{"compound": "LaRhPF", "space_group": "P4/nmm", "method": "DFT-r2SCAN", "EFG tensor eigenvalue Vzz for La [×10²¹ V/m²]": -5.05, "lanthanum electric field gradient (EFG) asymmetry parameter": 0.00, "magnitude of the La quadrupole coupling constant [MHz]": 25.1, "max. NQR freq. (La) [MHz]": 5.39, "EFG tensor eigenvalue Vzz for Rh [×10²¹ V/m²]": -2.48, "rhodium electric field gradient (EFG) asymmetry parameter": 0.00}
{"compound": "MgRhPtGa", "space_group": "F4̄3m", "method": "DFT-r2SCAN", "real part of the dielectric function at 633 nm": -2.3, "imaginary relative permittivity (2nk) at 633 nm": 16}
{"compound": "C₁₆H₁₆CaO₅S", "space_group": "Cmc2₁", "method": "r2SCAN+rVV10", "band gap pressure coefficient [meV/GPa]": -68.0, "theoretical dE_g/d ln V [eV]": 0.83, "theoretical dE_g^dir/d ln V [eV]": 0.72, "bulk modulus B [GPa]": 12.2}
{"compound": "K2NaOCl", "space_group": "Amm2", "method": "r2SCAN+rVV10", "conduction-band effective mass [m_0]": 0.44}
{"compound": "Sc₂PtZn₃", "space_group": "Fmmm", "method": "DFT-r2SCAN", "CIELAB lightness L*": 77, "a*": 6, "yellowness (b*)": 5, "C*ab": 8}
{"compound": "Cs2SnO12H6", "space_group": "P-3", "method": "r2SCAN+rVV10", "cell volume per atom [A^3/atom]": 11.7, "measured": "volume = 12.02 Å³/atom (150 K, diffraction)"}
{"compound": "La₂FeC₂", "space_group": "C2/m", "method": "DFT-r2SCAN", "ρ × λ (worst axis) [×10⁻¹⁶ Ω m²]": 76.1}
{"compound": "TaRh₂Zn", "space_group": "Fm3̄m", "method": "DFT-r2SCAN", "average Ta Bader charge [e]": 1.51, "average Rh Bader charge [e]": -0.91, "average Zn Bader charge [e]": 0.31}